Simulation summary

[DFT-r2SCAN] GaInPAs (Pmm2) (remark: without LO-TO splitting): ω_max(Γ) = 324 cm-1
[DFT-PBEsol] InBiO4 (Cmmm), +1.5% biaxial strain in the (001) plane, other dimensions held (remark: without LO-TO splitting): ω_max(Γ) = 620 cm-1
[PET-OMat-S (machine-learned potential)] NiIn4 (Pm-3m) (remark: without LO-TO splitting): ω_max(Γ) = 264 cm-1
[DFT-HSE06] AuPd3 (I4/mmm) (remark: without LO-TO splitting): ω_max(Γ) = 195 cm-1
[PET-MAD-S 1.6+D3(BJ) (machine-learned potential)] TeS2 (C2), +4.5% [001]/[010] shear strain (remark: doubtful: it relaxed to a cell whose proportions differ from the given one's by over 8%; without LO-TO splitting): ω_max(Γ) = 413 cm-1
[DFT-HSE06] HfTa2WO10 (P4mm), +5.4% shear strain between [110] and [001] (remark: without LO-TO splitting): ω_max(Γ) = 1051 cm-1
[MACE-MPA-0 (machine-learned potential)] YCaSeS (R3m), +1.2% [0001]/[1-100] shear strain (remark: without LO-TO splitting): ω_max(Γ) = 246 cm-1
[DFT-PBEsol] CaLa2Ga (P4mm) (remark: without LO-TO splitting): ω_max(Γ) = 160 cm-1
[DFT-PBEsol] rock-salt BaO (Fm-3m), at 2 GPa (remark: without LO-TO splitting): ω_max(Γ) = 94 cm-1 [expt.: BaO (Fm-3m) at ambient pressure: highest zone-centre phonon = 146 cm⁻¹ (infrared TO mode)]
[DFT-HSE06] Cu4SnSiS6 (Cm), -3.6% biaxial strain in the (001) plane, other dimensions held (remark: without LO-TO splitting): ω_max(Γ) = 584 cm-1
[DFT-r2SCAN] Hg2La3 (I4/mmm) (remark: without LO-TO splitting): ω_max(Γ) = 90 cm-1
[r2SCAN+rVV10] Zr2S3Te (P3m1) (remark: without LO-TO splitting): ω_max(Γ) = 331 cm-1
[DFT-PBEsol] GaAu2BS4 (I-4) (remark: without LO-TO splitting): ω_max(Γ) = 597 cm-1
[DFT-PBEsol] PdW4Si5 (P4/mmm) (remark: without LO-TO splitting): ω_max(Γ) = 310 cm-1
[DFT-HSE06] Al3BP3Sb (Amm2) (remark: without LO-TO splitting): ω_max(Γ) = 612 cm-1
[SevenNet-0 (machine-learned potential)] InMn (P6/mmm), uniaxial [11-20] strain of -1% (remark: without LO-TO splitting): ω_max(Γ) = 242 cm-1